Sn4Se3SC4N4F4 [No. 6] by B3PW91 → calculated band gap 3.70 eV
CaMgAl4 [No. 216] by HSE06 → calculated band gap 0.00 eV
CuAg [Pmma], on the lattice of AgAu by r2SCAN → calculated band gap 0.00 eV
ordered Hf0.25Zr0.75P [No. 164], P-3m1 atomic arrangement with 5% mixed pairs by r2SCAN → calculated band gap 0.00 eV
Mn2IrZn2PtAl2 [No. 115] by HSEsol → calculated band gap 0.00 eV
Cs2TaBr6 [P-3m1] by rSCAN → calculated band gap 0.00 eV
CuInSi2O6 [No. 146], ε_biax = -0.5% in the (0001) plane by PBEsol+D3 → calculated band gap 0.41 eV
In7GaSb5As3 [P3m1], at 4 GPa by r2SCAN → calculated band gap 0.00 eV
ZrMo2O8 [P-3m1], at 3 GPa by r2SCAN0 → calculated band gap 5.52 eV
ordered Hf2Sc0.5Ga0.5N [No. 187], ε_[1-100] = +2%, uniaxial by HSE06 → calculated band gap 0.00 eV
Y2OsPt3Si4 [No. 115] by HISS+SOC → calculated band gap 0.00 eV
LaLuAsBi [No. 160], +3% biaxial strain in (0001), no Poisson relaxation by PBEsol → calculated band gap 0.00 eV
ordered PtS0.5Se0.5 [No. 115] by HSE12s → calculated band gap 1.55 eV
Pt2Ni3Pb4 [No. 156], under 3 GPa pressure by HSEsol → calculated band gap 0.00 eV
monoclinic copper germanium sulfide by PBEsol+D3(BJ) → calculated band gap 0.25 eV; vs expt.: band gap 1.65 eV (powder, 295 K, quantum-efficiency edge)
SrBi2SnO6 [No. 146], ε_biax = -1.6% in the (10-10) plane by HSE06 (remark: doubtful: the cells may differ in a second way, such as a distortion that only some of them made, so their differences needn't come from the stated change) → calculated band gap 4.30 eV
ordered Sn0.75Ge0.25 [No. 122] by HSE12+SOC → calculated band gap 0.00 eV
SrPbZn2O2S2 [No. 156], ε_[11-20] = -2.4%, uniaxial by r2SCAN+rVV10 → calculated band gap 2.67 eV
Sr2Pt3Sb4 [No. 115] by HSE06 → calculated band gap 0.00 eV
In2SnGeTe4 [P2/m] by r2SCAN → calculated band gap 0.00 eV
In2Si2O7 [C2/m], +1.6% uniaxial strain along [001], other dimensions held by LDA → calculated band gap 2.67 eV
CsMnFeO6 [No. 149] by r2SCAN → calculated band gap 0.38 eV
cinnabar (mercury sulfide) [No. 154], shear strain of +4.5% between the [1-100] and [11-20] directions by vdW-DF → calculated band gap 0.66 eV; vs expt.: unstrained HgS (red, P3121): band gap 2.07 eV
MnFe3Ni8 [No. 69], shear strain of +4.5% between the [001] and [010] directions by HSE06 → calculated band gap 0.00 eV
ordered Si0.5Ge2.5N4 [No. 6] by r2SCAN → calculated band gap 3.01 eV
La4CuAg2In [R-3m] by optB88-vdW → calculated band gap 0.00 eV
Al5MoRh4 [No. 123] by r2SCAN → calculated band gap 0.00 eV
Sc3HfCd4 [No. 123], in the Sc3HfZn4 lattice by BLYP → calculated band gap 0.00 eV
ordered Mg0.25Hg0.75S [No. 160], ε_biax = +1.5% in the (11-20) plane by LDA → calculated band gap 0.00 eV
LaInWO6 [P312] by DD-RSH-CAM → calculated band gap 5.14 eV
HfSi5N8 [I-4], +1% biaxial strain in the (001) plane by B3PW91 → calculated band gap 5.15 eV
zinc metasilicate [No. 167] by PBE0 → calculated band gap 6.52 eV